Simulation summary

## tetragonal cadmium scandium zirconium oxide CdSc2ZrO (No. 123), with the lattice vectors of MgSc2ZrO
PBEsol results
lowest optical phonon at the zone centre (negative if imaginary): 124.1 cm⁻¹
resistivity from phonons at 300 K (in the basal plane): 28.17 μΩ cm
resistivity from phonons at 300 K (along c): 22.88 μΩ cm
electron-phonon coupling constant λ: 0.272
electrons' mean free path at 300 K: 6.828 nm

## tetragonal intermetallic Ba3In2Zn (No. 123)
r2SCAN results
Drude plasma energy (mean over directions): 3.946 eV

## rhombohedral ordered In0.75Al0.25P0.25Sb0.75 (No. 160)
r²SCAN+D3(BJ)-ATM results
volume: 30.8 Å³ per atom

## In2GaAsBi2 (I-4m2), on the lattice of In2GaAsSb2
LDA results
density of states within about 0.2 eV of the Fermi level: 0.046 states/eV per atom

## rhombohedral ordered Cd0.8Zn0.2S0.4Te0.6 (No. 160)
r²SCAN+rVV10 results
volume: 29.3 Å³ per atom

## tetragonal Cs2SeI4 (No. 139), +1.5% equibiaxial strain in (001)
HSE06 results
calculated band gap: 2.36 eV

## monoclinic hafnium tin sulfide HfSnS4 (No. 10)
r²SCAN+D3(BJ)-ATM results
volume: 23.1 Å³ per atom

## Sc4Te7Se (P1)
HSE06 results
formation energy: -1.22 eV per atom

## trigonal zinc cadmium selenide ZnCd2Se3 (No. 156), -1% uniaxial deformation along [0001]
RS-DDH results
calculated smallest direct gap: 1.683 eV
observed: unstrained ZnCd2Se3 (alloy, P63mc): band gap = 1.99 eV (295 K, photoluminescence)

## tetragonal ordered K2S0.5Se0.5 (No. 123)
PBEsol results
mean electron effective mass: 0.33 electron masses

## monoclinic ordered CuGaSe1.5S0.5 (No. 5), at a pressure of 4 GPa
HSE06 results
volume: 20.2 Å³ per atom

## monoclinic ordered HgS0.25Se0.5Te0.25 (No. 10)
SCAN results
remark: doubtful: it includes the strain energy of another functional's geometry
formation energy: -0.01 eV per atom

## rhombohedral SrAg2GeCl6 (No. 146)
HSE06 results
remark: doubtful: it includes the strain energy of another functional's geometry
formation energy: -1.25 eV per atom

## cubic intermetallic MgTiIrTl (No. 216)
PBEsol results
remark: doubtful
mean electronic relative permittivity: 24.68
long-wavelength refractive index (mean over directions): 4.968

## CdPb5S2Se4 (P1)
TASK results
remark: doubtful
hole mass (harmonic mean over directions): 0.205 m_e

## trigonal AlLaCN2O2 (No. 156)
r2SCAN results
volume: 13.2 Å³ per atom